With r2SCAN, we obtain for Cs4Pd2TeSe3 (No. 6) a bulk modulus of 25 GPa.
With PBEsol, we obtain for CrPd2Au (No. 123) a bulk modulus of 183 GPa.
With HSE06, we obtain for a (100) slab of CaRh2Al2 (No. 127) (film 3.7 angstroms in thickness) a work function of 4.06 eV.
With HISS, we obtain for Co6HfGe4 (No. 187) a theoretical band gap of 0.00 eV.
Calculations on a (100) slab of lithium zirconate (No. 65) (film 8.4 angstroms in thickness) with HSE06 yield a theoretical band gap of 5.61 eV. Measurements on bulk Li2ZrO3 (C2/c) find a smallest direct gap of 5.5 eV (powder, UV-vis diffuse reflectance).
Calculations on a (100) slab of MgCdZn2O4 (No. 119) (film 11.1 angstroms in thickness) with HSEsol (remark: doubtful: it includes the strain energy of another functional's geometry) yield a surface energy of 0.73 J/m².
With PBEsol+SOC, we obtain for a (0001) slab of EuCd2Sb2 (No. 164) (film 22.3 angstroms in thickness) a largest spin moment on one atom of 6.571 μB and a largest orbital moment on one atom, in size of 0.233 μB.
With LDA, we obtain for the point defect V_Y^0 in YSc2S3 (No. 164) (24-site supercell) a density of states within about 0.4 eV of the Fermi level of 0.446 states/eV per atom.
Calculations on a (010) slab of Cr5Fe3 (No. 65) (film 3.9 angstroms in thickness) with r²SCAN+rVV10 (remark: doubtful: the reference from which the result counts may be unsound) yield a surface energy of 3.32 J/m².
Calculations on Ti6Sn2O (No. 225) with PBEsol (remark: without LO-TO splitting) yield a highest zone-center phonon frequency of 458 cm⁻¹.
With HSE06, we obtain for the point defect P_O in SrLa2O4 (No. 227) (substitution level 1/16) (remark: doubtful: two programs disagree under PBEsol) a largest spin moment on one atom of 0.593 μB.
Calculations on the (110) surface of Sc3AgIn2 (P4/mmm) (4.7 Å film) with HISS yield a theoretical band gap of 0.00 eV.